Simulation summary

1. beta-gallium oxyhydroxide: r2SCAN+rVV10 net spin moment 0.00 μB per atom
2. tetragonal AcNb$_4$O$_6$ (P4/mmm): DFT (r2SCAN) net spin moment 0.00 μB per atom
3. orthorhombic Mn$_3$Fe$_5$ (Cmmm), (131) surface plane: DFT (r2SCAN) WF 4.01 eV
4. YCuSeS (P3m1): DFT (r2SCAN) net spin moment 0.00 μB per atom
5. hexagonal MgNb$_2$B$_6$ (P6/mmm): DFT (r2SCAN) ρ 5.41 g cm⁻³, decomposition energy (negative if stable) 32 meV per atom, atomization energy per atom 6.34 eV atom⁻¹, density of states at the Fermi energy 0.29 per eV per atom
6. SrMg2Ga2N4 (Cm): DFT (r2SCAN) net spin moment 0.00 μB per atom
7. Ca2MnPt2 (Immm): PBEsol+DMFT at 600 K with a fixed double counting, paramagnetic DMFT bandgap E$_g$ in the PM phase 0.0 eV, maximum root-mean-square z component of the instantaneous local moment in DMFT 3.95 μB, largest long-lived local moment along one axis in paramagnetic DMFT 3.86 μB
8. tetragonal Ti$_3$Mn$_2$In (P4/mmm): PBEsol+DMFT at 600 K with a fixed double counting, paramagnetic DMFT bandgap E$_g$ in the PM phase 0.0 eV, effective mass enhancement from dynamical mean-field theory 1.24, DMFT Sommerfeld coefficient C$_{el}$/T per formula unit 10.2 mJ/(mol K²), maximum root-mean-square z component of the instantaneous local moment in DMFT 1.85 μB, long-time local moment from DMFT 0.19 μB
9. MnP-type iridium monosilicide (Pnma): DFT (r2SCAN) Ir d-projected density of states at the Fermi level 0.5017 per eV per Ir atom
10. orthorhombic Mn$_2$Co$_3$Al (Cmmm): DFT (r2SCAN) net spin moment 1.34 μB per atom
11. monoclinic Mg$_8$PdPt$_2$ (C2/m): DFT (r2SCAN) ρ 5.63 g cm⁻³, decomposition energy (negative if stable) 37 meV per atom, atomization energy per atom 3.21 eV atom⁻¹, density of states at the Fermi energy 0.34 per eV per atom
12. wolframite-type gallium tantalate: DFT (r2SCAN) average volume per atom 10.6 Å³/atom
13. OsGe2 (C2/m), (10-1) surface: DFT (r2SCAN) WF 4.68 eV
14. hexagonal Fe$_5$B (P-6m2): DFT (r2SCAN) net spin moment 2.16 μB per atom
15. monoclinic zinc oxysulfate (P2$_1$/m): hybrid DFT (HSE06) calculated direct band gap 5.62 eV
16. orthorhombic YNiIn$_2$ (Cmcm): the RPA on a reaction (on r2SCAN's orbitals) energy released by reactive uptake of N$_2$ in the random-phase approximation 4.89 eV per molecule
17. tetragonal Sr$_2$CoN$_2$ (I4/mmm): PBEsol+DMFT at 600 K with a fixed double counting, paramagnetic DMFT bandgap E$_g$ in the PM phase 0.4 eV, maximum root-mean-square z component of the instantaneous local moment in DMFT 2.31 μB, largest long-lived local moment along one axis in paramagnetic DMFT 2.17 μB
18. Zr3AlO (Cmcm), (130) surface: DFT (r2SCAN) WF 3.78 eV
19. ferroelectric lithium tantalate (R3c): hybrid DFT (HSE06) average volume per atom 10.5 Å³/atom; vs lab value: volume = 10.57 Å³/atom (293 K, diffraction)
20. monoclinic copper germanate (P2$_1$/c): r2SCAN+U average volume per atom 10.2 Å³/atom; vs lab value: CuGeO3 (Pmma): volume = 11.95 Å³/atom (diffraction)
21. tetragonal NaCaBN$_2$ (I-4m2): AFQMC on the volume (with the RPA's size correction) B$_{AFQMC}$ 58.3 GPa, AFQMC equilibrium volume 17.77 Å³/atom, relative change in cell volume on going from DFT to auxiliary-field QMC 0.7 %
22. MgAgAs-type TiPtGe, (110) surface plane: DFT (r2SCAN) surface energy σ 2.13 J/m^2
23. hexagonal InGaO3 (P63/mmc): HSE06, with r2SCAN's spin-orbit correction calculated bandgap of the PV cell absorber 3.34 eV; vs lab value: InGaO3 (β-Ga2O3 type, C2/m): band gap = 3.3 eV (approximate)
24. orthorhombic Ba$_2$Sb$_2$O$_7$ (Imma): r2SCAN+rVV10 net spin moment 0.00 μB per atom
25. trigonal Ca$_2$YSe$_3$ (P-3m1), temperature: 300: PET-OMAD, anharmonic (SCPH), static frequency at 300 K, on a structure that the potential relaxed and DFT didn't static-limit frequency of the softest q = 0 optical phonon at 300 K from SCPH with a machine-learned force field 89 cm^-1
26. tetragonal HgBeS$_2$ (I-42d): the RPA on formation and cohesion (on r2SCAN's orbitals) E$_{coh}$ (RPA) 3.00 eV atom⁻¹, E$_f$ (RPA) -0.739 eV atom⁻¹
27. SCGO (SrGa$_3$Cr$_9$O$_{19}$): r2SCAN+U site magnetic moment (max.) 2.42 μB, saturation magnetic polarisation J$_s$ 0.00 T, energy of the lowest non-ferromagnetic order relative to the ferromagnetic state -29 meV per magnetic atom
28. orthorhombic lithium dihydrogen arsenate (Pna2$_1$): hybrid DFT (HSE06) calculated band gap 6.30 eV
29. rock salt manganese(II) oxide (Fm-3m), start: r²SCAN: spin-polarised G₀W₀@r2SCAN (with PBEsol+U's spin-orbit coupling added) fundamental gap from one-shot GW on top of r2SCAN with SOC included 2.84 eV, energy separation between spin-up and spin-down conduction band minima from single-shot GW on r2SCAN with SOC 0.00 eV, onset of unoccupied d states measured from the conduction band bottom (G0W0+SOC, r2SCAN starting point) 1.77 eV
30. monoclinic CuV$_4$O$_{11}$ (Cm): r2SCAN+U (remark: the magnetic order is undecided) net spin moment 0.06 μB per atom
31. tetragonal SrPd$_2$Ge$_2$ (I4/mmm): DFT (r2SCAN) ρ 7.44 g cm⁻³, decomposition energy (negative if stable) -30 meV per atom, atomization energy per atom 4.28 eV atom⁻¹, density of states at the Fermi energy 0.53 per eV per atom
32. hexagonal V$_2$SiC (P6$_3$/mmc), double counting: fixed, bands: pbesol, kelvin: 600: PBEsol+DMFT at 600 K with a fixed double counting magnetic-ion share of the DMFT DOS at the gap edge where that share is smaller (0 if gapless or if a wide band sets the gap) 0.00 %